Calculated properties

According to hybrid DFT (HSE06), hexagonal Mg2Mn3O8 [P6_3mc, No. 186] has a cell volume per atom of 10.1 Å³ per atom.
At the DFT (r2SCAN) level, monoclinic Li2Mg3Si2 [P2/m, No. 10] shows a cell volume per atom of 18.2 Å³ per atom.
As measured, CePtSi2 (Cmcm) has a volume of 18.99 Å³/atom (diffraction). According to DFT (r2SCAN), orthorhombic CePtSi2 [Cmcm, No. 63] has a cell volume per atom of 19.0 Å³ per atom.
According to DFT (LDA), tetragonal TiTaSb [I4/mmm, No. 139] has a cell volume per atom of 18.5 Å³ per atom.
According to r2SCANh, triclinic Ag8PbCd15Ga8S32 [P1, No. 1] has a cell volume per atom of 23.7 Å³ per atom.
According to r2SCAN+rVV10, tetragonal Mn6AlGe [P4/mmm, No. 123] has a cell volume per atom of 12.9 Å³ per atom.
As measured, Ti6Ge5 (Ibam) has a volume of 16.00 Å³/atom (diffraction). According to DFT (LDA), orthorhombic Ti6Ge5 [Ibam, No. 72] has a cell volume per atom of 15.1 Å³ per atom.
At the DFT (r2SCAN) level, orthorhombic Rh5Ga6 [Immm, No. 71] shows a cell volume per atom of 14.3 Å³ per atom.
According to r2SCAN+rVV10, monoclinic Ni7Si3 [C2/m, No. 12] has a cell volume per atom of 10.5 Å³ per atom.
At the DFT (r2SCAN) level, monoclinic Sc15SnGe32 [Cm, No. 8] shows a cell volume per atom of 18.7 Å³ per atom.
According to r2SCAN+rVV10, monoclinic Al3PSe2S [Cm, No. 8] has a cell volume per atom of 18.8 Å³ per atom.
According to r2SCAN+rVV10, rhombohedral Ir3S8 [R-3, No. 148] has a cell volume per atom of 16.5 Å³ per atom.
According to DFT (r2SCAN), monoclinic Co2P5O16 [P2/c, No. 13] has a cell volume per atom of 12.5 Å³ per atom.
According to DFT (r2SCAN), tetragonal Y4ScPd2Cd [I4/mcm, No. 140] has a cell volume per atom of 25.3 Å³ per atom.
According to DFT (r2SCAN), rhombohedral Co2Ni4Cu [R-3m, No. 166] has a cell volume per atom of 10.7 Å³ per atom.
At the DFT (r2SCAN) level, tetragonal La2ScSi2 [P4/mbm, No. 127] shows a cell volume per atom of 25.6 Å³ per atom.
At the DFT (r2SCAN) level, monoclinic Fe5Ga3Ge2 [C2/m, No. 12] shows a cell volume per atom of 13.1 Å³ per atom.
At the DFT (r2SCAN) level, trigonal CuIr2O6 [P321, No. 150] shows a cell volume per atom of 10.1 Å³ per atom.
At the DFT (r2SCAN) level, rhombohedral Mg4HgS5 [R3m, No. 160] shows a cell volume per atom of 23.2 Å³ per atom.
At the DFT (r2SCAN) level, orthorhombic CaVO3 shows a cell volume per atom of 10.7 Å³ per atom.
At the r2SCAN+U+rVV10 level, orthorhombic CuNi3O4 [Cmmm, No. 65] shows a cell volume per atom of 9.2 Å³ per atom.
At the r2SCAN+rVV10 level, rhombohedral InAsO3 [R3m, No. 160] shows a cell volume per atom of 15.4 Å³ per atom.
According to DFT (r2SCAN), orthorhombic HfZr2N4 [Pnma, No. 62] has a cell volume per atom of 11.7 Å³ per atom.
According to hybrid DFT (HSE06), tetragonal Ag3SbO4 [P4_122, No. 91] (no spin) has a cell volume per atom of 14.1 Å³ per atom.